In experiments on SnPdZr (F-43m), the volume is 21.05 Å³/atom (diffraction). PW91 predicts that half-Heusler SnPdZr has a volume per atom of 22 A^3/atom.

SevenNet-0 (machine-learned potential) predicts that ordered Ba₀.₅Ca₀.₅SnO₃ (space group Fm-3m, No. 225) (remark: doubtful: the cell and its end members may not have kept one structure) has an excess enthalpy over a mechanical mixture of Pm-3m BaSnO₃ and Pm-3m CaSnO₃ of 11.11 meV atom⁻¹.

PET-OMat-S+D3(BJ) (machine-learned potential) gives cadmium-site zinc (ZnCd) in CdCl₂ (cadmium chloride) (space group C2/m, No. 12) (1 of 12 replaced) a substitution energy E_sub of 0.1 eV.

DFT (PBE) predicts that an isolated sheet of ordered Hf₀.₅Zr₀.₅Sn₂S₆ has an electron affinity (EA) of 5.7 eV.

LDA+U predicts that the (001) surface of MoO2 (space group Fd-3m) (8.1 Å film) has an ionization potential of 4.7 eV.

PET-OMAD-S (machine-learned potential) predicts that ReMoS₂Te₂ (space group Imm2, No. 44) has a volume per atom of 21 A^3/atom.

DFT (PBE) gives a neutral Y-on-Sc antisite (site 2 of 2) in Y2Sc3N5 (space group C2/m) (30-atom cell, from the pure elements) (remark: doubtful: it includes the strain energy of another functional's geometry) a ΔE_f of 0.7 eV.

DFT (PBE) predicts that a (0001) slab of SnMn₃ (~8 Å thick) has a magnetic moment per atom of 1.6 Bohr magnetons per atom.

SevenNet-l3i5 (machine-learned potential) gives InGa5As3Sb3 (space group Cm) a Hill-averaged shear modulus G_H of 21.77 GPa and a Hill-averaged Young's modulus of 55.88 GPa.

DFT-LDA predicts that a HP3-silicon disulfide(110) slab (thickness t = 17.1 Å) has a mean NN distance of 2.098 Å, an extent of the slab's atomic coordinates along the surface normal of 16.40 Å and a minimum nearest-neighbour distance of 1.940 Å.

r2SCAN meta-GGA predicts that a neutral Sn-on-Ge antisite (site 1 of 2) in Sn3Ge2SiN8 (space group Pm) (28-atom cell, from the pure elements) has a ΔE_f of 0.6 eV.

DFT (PBEsol) predicts that the (010) surface of SnGeSb2Se2Te3 (space group Cm) (5.9 Å film) has an ionization potential of 4.5 eV.

HSE06 hybrid DFT gives GaIn₅N₆ (space group P3m1, No. 156) a theoretical max. energy gap near E_F of 0.865 eV and a theoretical energy gap between occupied and unoccupied states of 0.865 eV.

DFT-LDA predicts that the (001) surface of NiAl2 (space group Immm) (12.0 Å film) has an average DOS within approximately ±0.2 eV of the Fermi level of 0.463 states/eV per atom.

In experiments on Ge0.2Si0.8 (alloy, amorphous), the optical gap is 1.62 eV (film, hydrogenated (a-Si1-xGex:H), glow discharge). GFN1-xTB (tight binding) gives neutral interstitial copper (Cuᵢ) in ordered Ge₀.₂Si₀.₈ (space group Cm, No. 8) (periodic cell with 30 atoms) a theoretical max. energy gap near E_F of 0.278 eV and a theoretical energy gap between occupied and unoccupied states of 0.000 eV.

PET-MAD-S 1.6 (machine-learned potential) gives a neutral vacant hafnium site (VHf) (site 3 of 3) in SnZr₄Hf₃ (space group Pmm2, No. 25) (32-atom supercell, referenced to the pure elements) a ΔE_f of 2.5 eV.